Benchmark for Ba3Ga3TaSi2O14 (P321)

### Volume
| source | value | notes |
|---|---|---|
| HSE06 | 14.3 Å³/atom | calculated |
| r2SCAN | 14.26 Å³/atom | calculated |
| PBEsol | 14.1 Å³/atom | calculated |
| SevenNet-0 (machine-learned potential) | 14.78 Å³/atom | calculated |
| LDA | 13.85 Å³/atom | calculated |
| expt. | 14.17 Å³/atom | 298 K, diffraction |

### Lattice constant c
| source | value | notes |
|---|---|---|
| HSE06 | 5.192 Å | calculated |
| PBEsol | 5.176 Å | calculated |
| expt. | 5.192 Å | 298 K, diffraction |

### Lattice constant a
| source | value | notes |
|---|---|---|
| PBEsol | 8.506 Å | calculated |
| HSE06 | 8.553 Å | calculated |
| expt. | 8.515 Å | 298 K, diffraction |